Calculations on Nb1 S1 Se1 (P-6m2) (+1.5% uniaxial strain along [0001]) with PBE+D3(BJ) yield an energy relative to the unstrained structure of 0.637 meV/atom and a σ_uniaxial (tensile > 0) of 0.883 GPa.
With rSCAN, we obtain for a two-dimensional (2D) nanosheet of S1 Se5 W3 (remark: doubtful) a valence band maximum below the vacuum level of 5.31 eV.
With HSE06@PBE, we obtain for ordered Mg0.375Zn0.625O (Pm) (+2% uniaxial strain along [001]) a calculated VBM–CBM gap of 3.35 eV.
With PBEsol, we obtain for the potassium vanadium oxide KVO2 (P4/mmm) a volume per atom of 12.4 Å³ per atom.
With PBEsol, we obtain for Na2SiO3 (Cmc21) (remark: doubtful) a direction-averaged hole mass mh (harmonic mean) of 3.190 mₑ.
Calculations on ordered Cs0.5Rb0.5Fe2As2 (Cmmm) (-2.4% biaxial strain in the (100) plane) with PBE yield a net magnetization of 0.33 Bohr magnetons per atom.
Calculations on the lanthanum lutetium aluminum oxide LaLuAl2O6 (I-42m) with PBEsol yield a me* of 0.72 mₑ.
With PBE, we obtain for NaLaAg2Zn2 (Cm) (+1.6% uniaxial strain along [010], other dimensions held) an electronic DOS in a window of about ±0.2 eV centered on the Fermi energy of 0.606 states/eV per atom, an energy relative to the unstrained structure of 1.506 meV/atom and a σ_uniaxial (tensile > 0) of 1.443 GPa.
With PBE, we obtain for a sheet of NiO an electron work function of 4.87 eV.
Calculations on L12 Pt3Zn (Pm-3m) (+1% uniaxial strain along [001]) with MACE-MPA-0 (machine-learned potential) yield a volume per atom of 15.2 Å³ per atom. Measurements on unstrained Pt3Zn (Pm-3m) find a volume of 14.75 Å³/atom (diffraction).
With PBE, we obtain for ordered In0.25Ga0.75P0.75As0.25 (P3m1) a calculated VBM–CBM gap of 0.72 eV.
Calculations on the sodium aluminum telluride NaAlTe2 (I4/mcm) (+4.5% uniaxial strain along [100]) with PBE yield a me* of 0.30 mₑ.
With PBEsol, we obtain for Ga1 S2 Se1 Ti2 (C2) a ⟨dNN⟩ (Ga site, 6-fold coordination) of 2.583 angstrom.
Calculations on LaMnAu2 intermetallic (P4/mmm) with revPBE yield an electronic DOS in a window of about ±0.2 eV centered on the Fermi energy of 0.644 states/eV per atom, an avg. Fermi velocity vF of 4.452 10⁵ m/s, a degree of spin polarisation around EF of -21.51 % and a largest local magnetic moment (spin contribution) of 3.922 μ_B.
With r2SCAN, we obtain for ordered Ta0.5Nb0.5Si (R-3m) (at 4 GPa) an electronic DOS in a window of about ±0.2 eV centered on the Fermi energy of 0.568 states/eV per atom and an avg. Fermi velocity vF of 5.335 10⁵ m/s.
Calculations on Al1 As1 In2 P2 (P3m1) (+1.5% biaxial strain in the (0001) plane) with r2SCAN yield a me* of 0.08 mₑ.
With r²SCAN+rVV10, we obtain for Al1 B1 In1 N3 (Cmcm) a me* of 0.32 mₑ.
Calculations on Sb (P4/mmm) with PBEsol yield a volume per atom of 28.7 Å³ per atom. Experiment gives Sb (R-3m) a volume of 30.21 Å³/atom (299 K, diffraction).
Calculations on the titanium niobium molybdenum nitride TiNb2MoN4 (P-3m1) (-1% biaxial strain in the (0001) plane) with PBEsol yield an electronic DOS in a window of about ±0.2 eV centered on the Fermi energy of 0.383 states/eV per atom, an energy relative to the unstrained structure of 4.686 meV/atom and a mean biaxial stress (tension positive) of -7.130 GPa.
Calculations on cubic lithium bismuthide (-1.2% biaxial strain in the (001) plane) with CHGNet 0.3.0 (machine-learned potential) (remark: without LO-TO splitting) yield a highest phonon wavenumber at q = 0 (without LO–TO splitting) of 267 cm-1.
Calculations on hafnium disilicide (P6/mmm) with r2SCAN yield a ΔHf of -0.13 eV per atom.
Calculations on As2 Ge2 Te5 (P-3m1) (+0.5% uniaxial strain along [11-20]) with LDA yield an energy relative to the unstrained structure of 0.158 meV/atom and a σ_uniaxial (tensile > 0) of 0.397 GPa.
Calculations on the titanium platinum telluride TiPtTe4 (P2/m) with rev-vdW-DF2 yield a volume per atom of 26.7 Å³ per atom.
With rSCAN, we obtain for purple plague (AuAl2) (Fm-3m) (at 3 GPa) a calculated VBM–CBM gap of 0.00 eV. Measurements on AuAl2 (Fm-3m) at ambient pressure find a band gap of 0 eV (a metal, no gap).
With PET-MAD-S 1.6 (machine-learned potential), we obtain for rutile SnO2 (P42/mnm) (-1.2% biaxial strain in the (110) plane) (remark: without LO-TO splitting) a highest phonon wavenumber at q = 0 (without LO–TO splitting) of 786 cm-1. Experiment gives unstrained SnO2 (rutile, P42/mnm) a highest zone-centre phonon of 782 cm⁻¹ (single crystal, B2g, Raman active).
With PET-OMat-S (machine-learned potential), we obtain for Zr3Ta3Ga4 intermetallic (Amm2) (-1.6% biaxial strain in the (001) plane) an energy relative to the unstrained structure of 8.310 meV/atom and a mean biaxial stress (tension positive) of -4.654 GPa.
With PBEsol, we obtain for silicon-II (+4.5% uniaxial strain along [110]) an electronic DOS in a window of about ±0.2 eV centered on the Fermi energy of 0.365 states/eV per atom, an avg. Fermi velocity vF of 12.93 10⁵ m/s, an energy relative to the unstrained structure of 13.14 meV/atom and a σ_uniaxial (tensile > 0) of 5.952 GPa.
Calculations on ordered Sc0.8Al0.2N (R-3m) with PBEsol yield a volume per atom of 10.6 Å³ per atom.
Calculations on B2 Fe5 Sn1 (I4/mcm) with PBEsol yield a calculated VBM–CBM gap of 0.00 eV.
Calculations on Li4AlGa3O8 (P1) (+1.2% biaxial strain in the (001) plane) with r2SCAN yield a distance from Al to its farthest first-shell neighbor of 1.778 angstrom and a lattice strain Δd/d0 of the (001) planes of -0.940 %.
With r2SCAN, we obtain for a two-dimensional (2D) nanosheet of niobium rhenium sulfide NbReS4 a calculated VBM–CBM gap of 1.29 eV.
Calculations on In6As5N (P31m) (-1.2% biaxial strain in the (0001) plane) with r2SCAN yield a unit-cell edge length a of 7.141 angstrom, a cell length c of 6.895 angstrom, a density of 5.876 g/cm^3, an average nearest-neighbor distance ⟨dNN⟩ of 2.430 angstrom, a min. N–1NN distance of 2.187 angstrom and a distance from N to its farthest first-shell neighbor of 2.203 angstrom.